Simulation summary

Compound  Symmetry  Method  Average volume per atom [Å3/atom]  experiment
La7ScAl8O24  Pm-3m, #221  DFT-r2SCAN  10.7  -
BaB2C2  I4/mcm, #140  DFT-r2SCAN  13.3  -
Hf2ZrInN  P4/mmm, #123  DFT-r2SCAN  18.0  -
GdAu  Pm-3m, #221  DFT-r2SCAN  23.7  volume 23.35 Å³/atom (diffraction)
Li4PdSbO6  C2, #5  DFT-r2SCAN  9.6  -
tetragonal Nd2MoO6  I41/acd, #142  DFT-r2SCAN  14.3  -
HgRhTeO6  C2/c, #15  DFT-r2SCAN  12.8  -
B20 MnSi  P213, #198  DFT-r2SCAN  11.8  volume 11.82 Å³/atom (diffraction)
Er(OH)3  P63/m, #176  DFT-r2SCAN  8.3  volume 8.50 Å³/atom (diffraction)
Sr2Pt3AgGe4  P-4m2, #115  DFT-r2SCAN  20.1  -
Ba2Sr4N3I3  P-3m1, #164  r2SCAN+rVV10  28.1  -
Sc3Ta3Ru10B4  Amm2, #38  DFT-r2SCAN  13.5  -
Y2SnAs  Cmcm, #63  r2SCAN+rVV10  26.0  -
Tl3PmSe3  P21/m  r2SCAN+rVV10  32.5  -
YZrB4  P6/mmm, #191  DFT-r2SCAN  11.1  -
W2MnB2  Immm, #71  DFT-r2SCAN  10.5  W2MnB2 (P4/mbm): volume 10.58 Å³/atom (diffraction)